BaHgTe₂ (R3̄m) / HSE06@PBE / calculated band gap: 0.89 eV
Ta2RhCoAl4 (R-3m), at 12 GPa / WC / density of states within about 0.2 eV of the Fermi level: 0.727 states/eV per atom / spin polarisation near the Fermi level: 7.67 % / largest spin moment on one atom: 1.100 μB
ZrSnSe₄ (P3̄m1) / LDA (VWN) (remark: doubtful: the gap is so narrow that the bands may be crossed or inverted) / calculated smallest direct gap: 0.769 eV
ordered Sn₀.₅Ge₀.₅O₂ (P2₁/c), +1.6% equibiaxial strain in (001) / DFT-PBEsol / longest distance from Ge to its first shell of neighbours: 2.006 Å / strain normal to the (001) plane: -1.179 %
ScGaO₃ (P6₃/mmc) / SevenNet-0 (machine-learned potential) / formation energy: -2.73 eV/atom
Nb₃MoS₇Se (P3m1) / PBE+D3(BJ) / volume: 18.6 Å³/atom
beta′-AgZn (Pm3̄m) / DFT-r2SCAN / density of states within about 0.2 eV of the Fermi level: 0.240 states/eV per atom / mean Fermi velocity: 14.56 10⁵ m/s
In₂SbCl (Pmn2₁), [010] axis strained uniaxially by +1% / DFT-PBEsol (remark: without LO-TO splitting) / highest zone-center phonon frequency: 215 cm-1
ordered HgS₀.₆Se₀.₄ (R3m) / DFT-PBEsol / volume: 26.9 Å³/atom
ordered Ga₀.₅Al₀.₅N (P3m1), +2.4% equibiaxial strain in (0001) / DFT-PBE / strain normal to the (0001) plane: -0.902 %
YSc₂InN₄ (R3m), -1.2% equibiaxial strain in (0001) / DFT-PBEsol / mean electron effective mass: 0.39 m_e
6H-ZnS, input structure: variant 1 in space group P63mc / DFT-r2SCAN / volume: 19.6 Å³/atom; vs measured: ZnS (8-layer polytype, P63mc): volume 19.71 Å³/atom (diffraction)